Simulation summary

formula; space group; theory; isotropic aggregate V_P [km/s]; transverse wave speed c_T in a polycrystalline solid [km/s]; Debye temperature derived from elastic moduli [K]; experimental value
GaAl5SbAs5; No. 6; SevenNet-l3i5 (machine-learned potential); 5.039; 2.727; 310.6; -
cubic SrHfO3; Pm-3m; SevenNet-0 (machine-learned potential); 6.353; 3.624; 495.1; SrHfO3 (orthorhombic perovskite, Pnma): longitudinal speed of sound = 6118 m/s (ceramic, 298 K, 91% dense, ultrasonic pulse-echo), transverse speed of sound = 3531 m/s (ceramic, 298 K, 91% dense, ultrasonic pulse-echo), Debye temperature = 490 K (ceramic, from elastic constants, 91% dense, ultrasonic pulse-echo)
sodium lithium sulfide NaLiS; No. 216; DFT-PBE; 5.431; 2.729; 335.9; -
cubic NbC; -; MACE-MPA-0 (machine-learned potential); 8.639; 4.807; 707.9; Debye temperature = 637 K (NaCl type, 298 K, diffraction, X-ray Debye-Waller factors)
α-CsCl; -; PBE+D3(BJ); 2.734; 1.561; 157.1; longitudinal speed of sound = 2.809 km/s (CsCl type, 298 K, Hill average from single-crystal constants, ultrasonic pulse), transverse speed of sound = 1.585 km/s (CsCl structure, polycrystal, derived from elastic constants and density, VRH average), Debye temperature = 175 K (from measurements near half the Debye temperature)
indium gallium aluminum phosphide In2GaAl3P6; No. 8; PET-OMat-S (machine-learned potential); 6.007; 3.388; 397.1; -
Li8SeS3; No. 221; WC; 6.223; 3.869; 502.0; -
cubic BaZrO3; -; DFT (LDA); 6.988; 4.039; 551.3; Debye temperature = 544 K (from elastic constants, ultrasonic pulse echo)
CoCuAl; P3m1; DFT-PBE; 5.600; 2.881; 414.0; -
Th4O4Se3S; I4mm; DFT-PBEsol; 4.828; 2.640; 332.6; -
mercury telluride HgTe; No. 216; MACE-MPA-0 (machine-learned potential); 2.796; 1.406; 140.8; longitudinal speed of sound = 2.76 km/s (298 K), Debye temperature = 142 K (sphalerite, 0 K)
CsCl-type CsBr; -; DFT-r2SCAN; 2.540; 1.471; 141.6; longitudinal speed of sound = 2.491 km/s (CsCl type, single crystal, 286 K, Hill average of single-crystal constants, ultrasonic pulse), transverse speed of sound = 1.393 km/s (CsCl structure, polycrystal, derived from elastic constants and density, VRH average), Debye temperature = 148 K